[DFT-LDA] GaAl2P3 in P3m1, pressure: 2 GPa: cell volume per atom = 19.7 Å³ per atom
[PET-OMat-S (machine-learned potential)] LaTi2Ga4 in I4/mmm (remark: without LO-TO splitting): maximum zone-center phonon frequency (no LO-TO splitting) = 263 cm^-1
[rev-vdW-DF2] Ta3In in P4/mmm: frequency of the lowest Γ-point optical mode (negative values denote imaginary frequencies) = 107.9 cm^-1
[LAK] ScNb2Zn in P4/mmm: average DOS within approximately ±0.2 eV of the Fermi level = 1.096 states/eV per atom
[N12] Ti3TaC in Pm-3m: Poisson's ratio (Voigt–Reuss–Hill average) = 0.310, vL (polycrystal) = 6.042 km s⁻¹, transverse sound velocity vt of the polycrystalline aggregate = 3.173 km s⁻¹, Debye temperature ΘD from the average sound velocity = 433.4 K
[PET-OMAD-S (machine-learned potential)] KBaSeCl in P4/mmm: modulus of rigidity (Hill average) = 16.03 GPa, isotropic Young's modulus in the Voigt–Reuss–Hill (VRH) scheme = 40.77 GPa, elastic stiffness coefficient c11 = 53.80 GPa, elastic stiffness coefficient c12 = 30.64 GPa, elastic stiffness coefficient c13 = 9.85 GPa, elastic stiffness coefficient c33 = 60.60 GPa
[GGA-PBEsol] ordered Cs1.5Na0.5Mo0.5W0.5O4 in P3m1: cell volume per atom = 20.1 Å³ per atom
[HSE06+D3] YSeI in Pmmn: calculated Eg = 3.18 eV
[GGA-PBEsol] In4Sn in C2/m: cell volume per atom = 25.8 Å³ per atom
[r2SCAN meta-GGA] strontium monoaluminate in Pnma (remark: without LO-TO splitting): maximum zone-center phonon frequency (no LO-TO splitting) = 775 cm^-1
[GGA-PBEsol] ordered In0.5Ga0.5P0.5As0.5 in R3m, -3% (0001) biaxial strain: energy relative to the unstrained structure = 20.09 meV per atom, average in-plane stress (σxx + σyy)/2 (tensile > 0) = -4.663 GPa
[r2SCAN-L] Y2RhSi2 in P4/mbm: average DOS within approximately ±0.2 eV of the Fermi level = 0.506 states/eV per atom
[r2SCAN meta-GGA] Nb2TaMo in Pmmm, at the lattice parameters of Nb2WMo: average distance from each atom to its closest neighbor = 2.785 Å, ⟨dNN⟩ (Ta site, 8-fold coordination) = 2.790 Å
[HSE06 hybrid DFT] KLiO in Cmce: unit-cell parameter a = 8.700 Å, cell parameter along the b axis = 6.358 Å, lattice parameter c = 6.391 Å, density ρ = 2.331 g/cm3, average distance from each atom to its closest neighbor = 2.175 Å
[GGA-PBEsol] barium zinc oxide in R-3m, pressure: 1 GPa: cell volume per atom = 21.3 Å³ per atom [measured: BaZnO2 (P3121) at ambient pressure: volume = 16.84 Å³/atom (diffraction)]
[DFT-LDA] fluorite-type AuIn2: average DOS within approximately ±0.2 eV of the Fermi level = 0.334 states/eV per atom, mean Fermi speed = 12.00 10⁵ m/s
[optB88-vdW] titanium(IV) selenide in P6_3mc, +0.8% (0001) biaxial strain (remark: without LO-TO splitting): maximum zone-center phonon frequency (no LO-TO splitting) = 293 cm^-1
[MACE-MPA-0 (machine-learned potential)] ruthenium monosilicide in Pnma, at the lattice parameters of NiSi: frequency of the lowest Γ-point optical mode (negative values denote imaginary frequencies) = 148.7 cm^-1
[r2SCAN+D3(BJ)] TiTeSe4 in C2/m, at the lattice parameters of ZrTeSe4: average distance from each atom to its closest neighbor = 2.634 Å, ⟨dNN⟩ (Ti site, 6-fold coordination) = 2.613 Å
[HSE06 hybrid DFT] CsBi2F7 in Cmmm, uniaxial strain ∥ [001]: +0.75%: calculated lowest direct band-gap energy E_dir = 4.848 eV, energy relative to the unstrained structure = 0.471 meV per atom, applied uniaxial stress (σ > 0 for tension) = 1.010 GPa
[HSE12s] A15 V3Sb in Pm-3n: cell volume per atom = 14.4 Å³ per atom [measured: volume = 14.71 Å³/atom (diffraction)]
[r2SCAN meta-GGA] CaRuNiSi2 in I-4m2, at the lattice parameters of CaRuPtSi2: ρab (phonon-limited, 300 K) = 17.34 micro-ohm cm, phonon contribution to the c-axis resistivity at room temperature = 15.67 micro-ohm cm, λep = 0.254, mean free path le of conduction electrons at room temperature = 9.436 nm
[HSE06 hybrid DFT] SnZn3Se2Te2 in Amm2: calculated lowest direct band-gap energy E_dir = 1.996 eV, directionally averaged hole effective mass (harmonic mean) = 0.469 m0
[GGA-PBEsol] CuNbF6 in Fm-3m: modulus of rigidity (Hill average) = 7.71 GPa, isotropic Young's modulus in the Voigt–Reuss–Hill (VRH) scheme = 22.04 GPa, elastic stiffness coefficient c11 = 68.65 GPa, elastic stiffness coefficient c12 = 44.30 GPa, elastic stiffness coefficient c44 = 5.63 GPa